DFT results

When NiCuAl2 (space group P3m1) is calculated with r2SCAN, the volume is 13 Å³ per atom.
When cubic Sr2TiAlO6 (space group Fm-3m) is calculated with LDA, the volume is 11 Å³ per atom.
We ran PET-MAD-S 1.6 (machine-learned potential) on ZrTe (space group P-6m2) and found that its volume is 24 Å³ per atom. When it is measured, the volume is 23.63 Å³/atom (diffraction).
When monoclinic AgS (space group C2/m) is calculated with PET-OMat-S (machine-learned potential), the volume is 20 Å³ per atom.
We ran r2SCAN+SOC on monoclinic ScMo5 (space group C2/m) (+1.5% biaxial strain in the (001) plane) and found that its volume is 17 Å³ per atom.
When monoclinic GaAl4P2N3 (space group C2) is calculated with PBEsol, the volume is 14 Å³ per atom.
When CoNiW2As4 (space group P-3m1) is calculated with rMS-RPBEl, the volume is 15 Å³ per atom.
We ran PBEsol on tetragonal Cs2Ca2AsP (space group P4mm) and found that its volume is 35 Å³ per atom.
We ran HSE06 on orthorhombic TaSn (space group Cmmm) and found that its volume is 23 Å³ per atom.
When tetragonal La2O2ClI (space group P4mm) is calculated with HISS+SOC, the volume is 23 Å³ per atom.
When orthorhombic In3SbP2As2 (space group Amm2) is calculated with PBEsol, the volume is 28 Å³ per atom.
We ran r2SCAN on zinc-blende MgSe (space group F-43m) and found that its volume is 26 Å³ per atom.
We ran r2SCAN+D3(BJ) on rhombohedral Tl2Ga2Se3Te (space group R3m) and found that its volume is 29 Å³ per atom.
We ran r2SCAN on rhombohedral CaLi4P2 (space group R-3m) and found that its volume is 17 Å³ per atom.
We ran r2SCAN+SOC on MoRh2Zn (space group Pmmm) and found that its volume is 14 Å³ per atom.
When tetragonal PdNiGe (space group P4/nmm) (+0.5% uniaxial strain along [110]) is calculated with r2SCAN, the volume is 14 Å³ per atom.
We ran PBEsol on rhombohedral Ti3Mo3Sb2 (space group R32) and found that its volume is 16 Å³ per atom.
We ran PET-OMAD-S (machine-learned potential) on GaAl2B2N5 (space group Imm2) (at 4 GPa) and found that its volume is 8 Å³ per atom.
We ran HSE06 on orthorhombic TiHg (space group Pmma) and found that its volume is 19 Å³ per atom. Experimentally, TiHg (P4/mmm) has a volume of 18.29 Å³/atom (diffraction).
We ran r2SCAN on tetragonal scheelite BiVO4 and found that its volume is 13 Å³ per atom. Experimentally, BiVO4 (Pbcn) has a volume of 13.51 Å³/atom (diffraction).
When ZrTi2N (space group C2/m) is calculated with r2SCAN, the volume is 15 Å³ per atom.
We ran PBEsol on AcScSO6 (space group P312) and found that its volume is 13 Å³ per atom.
When monoclinic BaSr5SSe3Te2 (space group Cm) is calculated with r2SCAN+D4, the volume is 33 Å³ per atom.
When hexagonal NaTaSe2 (space group P-6m2) is calculated with WC, the volume is 20 Å³ per atom.